Computed values

formula	symmetry	system	theory	remark	result	measured
Lu2MnSe4	I41/amd, tetragonal	-	r2SCAN	-	computed max. energy gap near EF 1.006 eV; computed ε(lowest unoccupied) − ε(highest occupied) 1.006 eV	-
chalcopyrite CuAlSe2	I-42d	-	evGW0@PBEsol	-	computed max. energy gap near EF 1.865 eV; computed ε(lowest unoccupied) − ε(highest occupied) 1.865 eV	band gap = 2.6 eV
Zn2SSe	Pmc21, orthorhombic	neutral vacancy on the selenium sublattice (VSe) (site 2 of 2), periodic cell with 32 atoms	r2SCAN+D4	-	computed max. energy gap near EF 1.800 eV; computed ε(lowest unoccupied) − ε(highest occupied) 1.800 eV	-
B3 beryllium telluride	-	-	HSE06	-	computed max. energy gap near EF 2.760 eV; computed ε(lowest unoccupied) − ε(highest occupied) 2.760 eV	band gap = 2.8 eV (zinc blende, 300 K, indirect, optical reflection)
LiScRhSb	F-43m, cubic	nickel substituting for rhodium (NiRh), substituted fraction x = 1/8	HSE06	-	computed max. energy gap near EF 0.988 eV; computed ε(lowest unoccupied) − ε(highest occupied) 0.000 eV	-
Na2TlPO4	I-42m, tetragonal	nitrogen substituting for oxygen (NO), substituted fraction x = 1/16	r2SCAN+D4	-	computed max. energy gap near EF 2.341 eV; computed ε(lowest unoccupied) − ε(highest occupied) 0.855 eV	-
BiSF	Pnma, orthorhombic	neutral fluorine self-interstitial (F_{i}), periodic cell with 24 atoms	r2SCAN+D3(BJ)-ATM	-	computed max. energy gap near EF 1.015 eV; computed ε(lowest unoccupied) − ε(highest occupied) 0.818 eV	-
ZnN6	P1, triclinic	-	HSE06	-	computed max. energy gap near EF 5.259 eV; computed ε(lowest unoccupied) − ε(highest occupied) 5.259 eV	-
Mg2SiO4	Fd-3m	-	vdW-DF2	-	computed max. energy gap near EF 5.338 eV; computed ε(lowest unoccupied) − ε(highest occupied) 5.338 eV	Mg2SiO4 (forsterite, Pnma): band gap = 8.7 eV (300 K, normal-incidence specular reflectance)
Li5HF4	R-3m, rhombohedral	oxygen substituting for fluorine (OF) (site 1 of 2), substituted fraction x = 1/16	B1WC	-	computed max. energy gap near EF 5.397 eV; total spin magnetic moment of the cell 1 Bohr magnetons; maximum local spin moment 0.373 Bohr magnetons	-
Hf2ZrTiSe8	P3m1, trigonal	-	HSE06+D3(BJ)	-	computed max. energy gap near EF 0.694 eV; computed ε(lowest unoccupied) − ε(highest occupied) 0.694 eV	-
YTlSSe	P63mc	Te substituting for Se, 1 in 8	HISS	-	computed max. energy gap near EF 2.075 eV; computed ε(lowest unoccupied) − ε(highest occupied) 2.075 eV	-
Al8N7P	Cm, monoclinic	neutral vacancy on the nitrogen sublattice (VN) (site 6 of 7), periodic cell with 32 atoms	HSE06	doubtful	computed max. energy gap near EF 0.250 eV	-
RbKMg2H6	P4/mmm, tetragonal	cesium substituting for potassium (CsK), substituted fraction x = 1/4	HSE06	-	computed max. energy gap near EF 3.283 eV; computed ε(lowest unoccupied) − ε(highest occupied) 3.283 eV	-
SnGe5Se3Te3	Cm, monoclinic	indium substituting for germanium (InGe) (site 2 of 5), with 10% indium	SCAN	-	computed max. energy gap near EF 0.241 eV; computed ε(lowest unoccupied) − ε(highest occupied) 0.000 eV	-
β-gallium monosulfide	P63/mmc, hexagonal	aluminum substituting for gallium (AlGa), substituted fraction x = 1/16	DD-RSH-CAM	-	computed max. energy gap near EF 2.672 eV; computed ε(lowest unoccupied) − ε(highest occupied) 2.672 eV	undoped GaS (beta polytype, hexagonal, P63/mmc): band gap = 2.53 eV (300 K, photomodulated reflectance)